DFT results

| crystal | space group | system | method | remark | result | experiment |
|---|---|---|---|---|---|---|
| BaSiP2 | C2/c | - | strained cells' levels (r²SCAN, without spin-orbit coupling) | - | DP constant for holes 1.9 eV | - |
| LaAuCd | #189 | (10-11) slab | PBEsol | - | surface energy per unit area 1.05 J/m^2 | - |
| BaV2O6 | #21 | - | DD-r²SCANH with spin-orbit coupling | - | calculated band gap Eg 5.62 eV | - |
| Cr2B3 | #63 | - | r2SCAN | - | largest atomic magnetic moment 1.70 Bohr magnetons; μ0M 0.00 T; absolute value of the spin polarization at EF 0.00 % | - |
| K2Sn3O7 | Pnma | - | r2SCAN | - | E_f -1.89 eV atom⁻¹ | - |
| Ca4Nb2O9 | #14 | - | HSE06 | - | atomic volume 12.8 Å³ per atom | - |
| AgCuZnSnTe4 | I-4 | - | HSE06+D3 | - | magnetic moment per atom 0.00 μB/atom | - |
| Sr5Ge3 | #140 | - | r2SCAN | - | atomic volume 32.8 Å³ per atom | volume 32.61 Å³/atom (298 K, diffraction) |
| Tm2Te4O11 | C2/c | gap: own, wavelength: 589, thickness: 500 | r²SCAN with independent particles and r²SCANh's gap, at 589 nm | 4f levels left out | refractive index at 589 nm (for photon energies below the direct gap) 2.15; Δn at 589 nm (for hν < direct Eg) 0.263 | - |
| BeCdPb2As4 | #121 | (101) slab | r²SCAN+rVV10 | - | surface energy per unit area 0.70 J/m^2 | - |
| LuNbN2 | #62 | - | Boltzmann equation in r²SCAN | without scattering by electrons; metallic, and in good metals electrons carry most of the heat; the lattice part leaves out scattering by electrons, so may be too high | ratio of κL in the most conductive direction to that in the least conductive at 300 K (Boltzmann transport, r²SCAN) 1.85; r2SCAN BTE phonon thermal conductivity κph in the direction of poorest heat conduction at 300 K 9.56 W m-1 K-1; r2SCAN BTE lattice thermal conductivity at 300 K, averaged over x, y and z 13.10 W m-1 K-1 | - |
| AgAuCd2 | Fm-3m | - | r2SCAN | - | √⟨v_F²⟩ 14.95 10⁵ m/s; plasma frequency along the a axis 8.75 eV; b-axis plasma frequency 8.75 eV; plasma frequency along the c axis 8.75 eV | - |
| GeAs4O12 | #60 | - | HSE06, on the structure from r²SCAN | - | optical dielectric constant ε∞ calculated with HSE06 3.10 | - |
| MgCdO2 | #26 | - | HSE06 | - | E_f -1.85 eV atom⁻¹ | - |
| Bi3OTe3 | #176 | (10-11) slab, same orientation, cut at a different position | r²SCAN+rVV10 | - | surface energy per unit area 0.47 J/m^2 | - |
| Sr3Lu4O9 | #155 | - | HSE06 | - | calculated smallest direct gap 4.73 eV | - |
| ScPtIn | #189 | - | Meep, on r²SCAN | - | polarization extinction ratio (PER) of the wire grid at 193 nm 15.6 dB; WGP transmittance at 193 nm 28 % | - |
| Al4SnSb2Se | #121 | - | strained cells' levels (r²SCAN, without spin-orbit coupling) | - | DP constant for holes 1.3 eV | - |
| CrSi | P213 | (100) surface, no spin | PBEsol | - | work function Φ 4.45 eV | CrSi (P213): work function 3.47 eV (298 K) |
| CaNi(CO3)2 | R-3 | - | Meep, on r²SCAN+U with the gap of HSE06 | - | polarization extinction ratio (PER) of the wire grid at 193 nm 3.9 dB; WGP transmittance at 193 nm 75 % | - |
| CdGa4Sb4S | #160 | - | HSE06 | - | magnetic moment per atom 0.00 μB/atom | - |
| MgZnSe2 | Pmn21 | - | HSE06 | - | calculated band gap Eg 2.89 eV | - |
| MgBON | #29 | - | HSE06 | - | calculated band gap Eg 6.00 eV | - |
| ScMg2Zn | #139 | (116) slab | r2SCAN | - | work function Φ 3.67 eV | - |